DFT results

With DFT-PBEsol, we obtain for K3In2Br5 (I4/mmm) a V/N of 34.6 Å³/atom.
Calculations on Ba$_4$S$_5$Se$_3$Si$_2$ (P1, No. 1) with DFT-r2SCAN yield a V/N of 28.6 Å³/atom.
Calculations on Al$_2$NP (P3m1, No. 156) (-1% (0001) biaxial strain) with DFT-r2SCAN yield an out-of-plane strain normal to (0001) of 0.597 %.
With DFT (LDA), we obtain for antiperovskite CCo$_3$Zn a near-Fermi-level density of states (DOS, window half-width ≈ 0.2 eV) of 0.933 states/eV per atom, a spin polarization near the Fermi level of -35.61 % and a maximum local spin moment of 0.307 μ_B.
With rVV10, we obtain for rock-salt CdS (+1% (110) biaxial strain) (remark: without LO-TO splitting) a maximum zone-center phonon frequency (no LO-TO splitting) of 125 1/cm. In the lab, CdS (F-43m) shows a highest zone-centre phonon of 246 cm⁻¹ (film, 4.1 nm, 100 K, in situ resonant Raman).
With PET-MAD-S 1.6 (machine-learned potential), we obtain for CuSn4 (Ccce) (remark: doubtful) a V/N of 24.9 Å³/atom.
With DFT-r2SCAN, we obtain for Cr2WRh9 (P-3m1) a magnetization M of 0.31 μ_B/atom.
With DFT-PBEsol, we obtain for CuHf$_2$Mo (P4/mmm, No. 123) (remark: without LO-TO splitting) a maximum zone-center phonon frequency (no LO-TO splitting) of 197 1/cm.
Calculations on As$_6$Ga$_7$Sb (I$\bar{4}$m2, No. 119) with DFT-r2SCAN yield a frequency of the lowest Γ-point optical mode (negative values denote imaginary frequencies) of 45.48 1/cm, an average lattice thermal conductivity at room temperature of 24.86 W/m-K, a lattice thermal conductivity perpendicular to the c axis at room temperature of 28.84 W/m-K and an average lattice thermal conductivity of the isotopically pure crystal at room temperature of 25.40 W/m-K.
Calculations on Cu$_4$PdSn (F$\bar{4}$3m, No. 216) with DFT-r2SCAN (remark: without LO-TO splitting) yield a maximum zone-center phonon frequency (no LO-TO splitting) of 333 1/cm.
With AM05, we obtain for AgLa$_2$OP$_2$ (C2/m, No. 12) (remark: doubtful: it includes the strain energy of another functional's geometry) an E$_{form}$ of -1.72 eV per atom.
With HSE12, we obtain for CoMn7 (Fm-3m) (on the lattice of CoNi7) (remark: doubtful) a frequency of the lowest Γ-point optical mode (negative values denote imaginary frequencies) of -287.7 1/cm.